First-principles data

Y2BiO2 in I4/mmm, #139 | HSE12s | calculated energy gap: 0.00 eV; vs measured: band gap = 0 eV (a metal, no gap)
BaZn2SiSn in I4mm, #107 | optPBE-vdW | calculated energy gap: 0.00 eV
SiP in R-3m, #166, -2% (0001) biaxial strain | rev-vdW-DF2 | calculated energy gap: 0.40 eV; vs measured: unstrained SiP (Cmc21): band gap = 1.71 eV
SrAl5 in F-43m, #216, fixed SrMg5 cell | HSE06 | calculated energy gap: 0.00 eV
Ba3Ti2S6 in I4/mmm, #139, -1% (001) biaxial strain | r2SCAN | calculated energy gap: 0.00 eV
SrSnS3 in Pnma, on the lattice of CaSnS3 | HSE06 | calculated energy gap: 1.74 eV
Mg3Cd3Se5Te in P3m1, #156, -2.4% uniaxial deformation along [0001], cell otherwise fixed | DD-RSH-CAM | calculated energy gap: 2.01 eV
Mg3Te2S in Cc, #9, P = 0.5 GPa | HSE06 | calculated energy gap: 3.22 eV
GaAl3N3As in P3m1 | HISS+SOC | calculated energy gap: 0.00 eV
Pb2Sn2S3Se in R-3m, -3% uniaxial strain along [0001] | LDA | calculated energy gap: 0.00 eV
TaNiCu4 in F-43m, #216, fixed TaPtCu4 cell | MS1 | calculated energy gap: 0.00 eV
BaHfP2 in C2/m, #12 | HSEsol+SOC | calculated energy gap: 0.00 eV
Sn3GeS2Se6 in P3m1, #156, +1.6% biaxial strain in (0001), no Poisson relaxation | HSE06+D3(BJ) | calculated energy gap: 0.78 eV
BN in F-43m, +3.6% uniaxial strain along [111] | HSE06 | calculated energy gap: 5.70 eV; vs measured: unstrained BN (zincblende, F-43m): band gap = 6.4 eV (300 K)
BeZn3Se4 in I-42m, #121 | GLLB-SC | calculated energy gap: 3.09 eV
CsRbCaFI3 in Imm2 | MS2 | calculated energy gap: 4.22 eV